| formula | symmetry | system | theory | remark | result | experimental value |
|---|---|---|---|---|---|---|
| 2H-Ge | - | under biaxial strain of +3.6% in the (0001) plane | Tersoff (force field) | without LO-TO splitting | top zone-centre optical mode 317 1/cm | unstrained Ge (4-layer polytype, P63/mmc): highest zone-centre phonon = 299 cm⁻¹ (powder, Raman) |
| Cd5HgS3Se3 | Cm, no. 8 | under biaxial strain of +2% in the (001) plane | PBE | - | strain energy 4.232 meV atom⁻¹; mean in-plane stress σ∥ (positive = tensile) 1.174 GPa | - |
| BaSrMn2O6 | P-6m2 | +2.4% uniaxial strain along [1-100], other dimensions held | r²SCAN | not the ground state; doubtful | mh* (harmonic average over directions) 3.193 m0 | - |
| MgS | F-43m | -0.75% uniaxial strain along [111] | WC | - | computed bandgap 3.26 eV | - |
| Ga2NbSbO8 | Cm | - | PBEsol | - | V/N 12.5 Å3/atom | - |
| ordered Ga0.5Al0.5Sb | Pmc2_1, no. 26 | under +5.4% shear between [100] and [010] | PBE | - | mean nearest-neighbour distance 2.673 angstrom; distance from aluminum to the closest atom in its first coordination shell 2.673 angstrom; distance from Al to its farthest first-shell neighbor 2.713 angstrom | - |
| LaPt3B | P6/mmm, no. 191 | under biaxial strain of -0.8% in the (0001) plane | MACE-MPA-0 (machine-learned potential) | - | strain energy 2.137 meV atom⁻¹; mean in-plane stress σ∥ (positive = tensile) -2.542 GPa | - |
| Bi2AsSb3Se4Te5 | - | 2D form, uniaxial strain εxx = +1.2%, x ∥ shortest lattice vector | CHGNet 0.3.0 (machine-learned potential) | - | strain energy -0.641 meV atom⁻¹; uniaxial stress (tension positive) 0.032 N/m | - |